Simulation summary

nickel oxide [R-3m, #166] by SCAN → magnetic moment 0.00 μ_B/atom
Pb2LaNbO6 [Pmm2], -1% uniaxial strain along [001] by MACE-MPA-0 (machine-learned potential) → energy relative to the unstrained structure 0.162 meV/atom, uniaxial tensile stress (negative in compression) -0.286 GPa
In3As2Sb [P3m1, #156] by PBE → volume 32.3 Å³/atom
GaGeInO4 [R3m] by r²SCAN → volume 13.2 Å³/atom
BiNaO2 [R-3m, #166] by r²SCAN → volume 15.0 Å³/atom [observed: BiNaO2 (C2/c): volume = 15.60 Å³/atom (diffraction)]
In8SeSTe6 [Cmm2], +2% uniaxial strain along [001] by PBE0 → calculated band gap 1.19 eV
GaBNSb [R3m, #160] by r²SCAN → calculated band gap 0.00 eV
HfZrSr2O6 [P4mm, #99] by MACE-MPA-0 (machine-learned potential) → bulk modulus 142 GPa
ZnNiN2Cl2 [Amm2, #38] by rev-vdW-DF2 → volume 15.2 Å³/atom
cubic zirconia [Fm-3m, #225] by GW (G₀W₀@PBE) → calculated band gap 4.67 eV [observed: band gap = 5.8 eV (cubic fluorite, indirect)]
LuYO3 [P-3m1, #164], -0.5% isotropic strain within the (0001) plane by PBEsol → unit-cell edge length a 3.566 Å, c-axis length 11.48 Å, ρ_calc 8.191 g/cm^3, ⟨dNN⟩ 2.219 Å, shortest Lu nearest-neighbour distance 2.136 Å, maximum first-shell bond length around lutetium 2.486 Å
SnNiAg2 [Fm-3m, #225], under 3 GPa pressure by PBE → calculated band gap 0.00 eV
Ag2GaAlS4 [I-4], +2.4% biaxial strain in the (001) plane, other dimensions held by PET-OMAD-S (machine-learned potential) → lowest zone-center optical phonon frequency (negative if imaginary) 41.86 1/cm
SbVSe4 [P-6m2, #187] by LDA → magnetic moment 0.14 μ_B/atom
PbNbS2 [P6_3/mmc, #194] by LDA → formation energy from the elements -1.07 eV atom⁻¹
strontium titanate [Imma, #74], -2.4% isotropic strain within the (001) plane by PBE (remark: without LO-TO splitting) → highest-frequency Γ mode without LO–TO splitting 822 1/cm [observed: unstrained SrTiO3 (cubic perovskite, Pm-3m): highest zone-centre phonon = 546 cm⁻¹ (earlier experimental reports)]
ordered Sn0.5Ge2.5N4 [F-43m, #216], ε_[001] = +0.8%, uniaxial by PET-MAD-S 1.6 (machine-learned potential) → energy relative to the unstrained structure 0.448 meV/atom, uniaxial tensile stress (negative in compression) 1.738 GPa
Ga2AgLiS4 [I-42m, #121], -1.2% isotropic strain within the (001) plane by PBEsol+D3 (remark: doubtful) → harmonic average of the effective mass of holes over crystal directions 0.826 m_0
Co4WNb [P-6m2, #187], applied [0001]–[1-100] shear of +1.2% by SevenNet-l3i5 (machine-learned potential) → energy relative to the unstrained structure 0.315 meV/atom, shearing stress 0.682 GPa
gallium phosphide [R-3m, #166], -0.75% isotropic strain within the (0001) plane by PBEsol → lowest zone-center optical phonon frequency (negative if imaginary) 76.58 1/cm
Al2InSc2N5 [C2/m, #12] by PBEsol → calculated band gap 1.41 eV
NiCo2Ag [Pmm2, #25] by PET-OMat-S (machine-learned potential) → formation energy from the elements 0.31 eV atom⁻¹
titanium orthosilicate [Cmmm, #65] by AM05 → me* 0.81 m_0
Co2MoTa [Cmmm, #65], applied [001]–[100] shear of +1.2% by PBEsol → lowest zone-center optical phonon frequency (negative if imaginary) 65.12 1/cm